| formula | symmetry | method | average volume per atom [A^3/atom] | lab value |
|---|---|---|---|---|
| Ni2Zn14Si17P31 | P2 | r²SCAN | 18.7 | - |
| niobium molybdenum technetium sulfide Nb3Mo18Tc4S47 | P31m | r2SCAN+rVV10 | 18.0 | - |
| La2SbN | P4/nmm | r2SCAN+rVV10 | 26.8 | - |
| Sm2GeSi | Amm2 | r²SCAN | 23.7 | - |
| MgCrO4 | Pnma | r²SCAN | 12.7 | MgCrO4 (Cmcm): volume = 11.78 Å³/atom (diffraction) |
| GaAl(BO3)2 | P2/c | r²SCAN | 8.2 | - |
| MnFe3GeAs3 | Pm | r²SCAN | 14.4 | - |
| Na2Sr3(O2)4 | P-1 | HSE06 | 14.2 | - |